Simulation summary

FeSi-type RuSi in #198, under 6 GPa
functional: PBEsol0
remark: doubtful: the step to a band edge, which was taken from another method's bands, may not hold here
calculated minimum direct band gap: 1.428 eV
measured: RuSi (P213) at ambient pressure: band gap = 0.31 eV (activated resistivity)

Al₄PAs₃ in #25
functional: DFT (PBE)
remark: doubtful: it includes the strain energy of another functional's geometry
formation enthalpy: -0.53 eV atom⁻¹